{"formula": "cubic PbHfO3", "sg": "Pm-3m", "xc": "PBEsol", "remark": "doubtful", "hole conductivity effective mass (directional harmonic mean) [m0]": 0.462}
{"formula": "baddeleyite-type TiO2", "sg": "P21/c", "xc": "PET-OMat-S (machine-learned potential)", "B0 [GPa]": 144, "expt.": "bulk modulus 290 GPa (powder, high-pressure X-ray diffraction)"}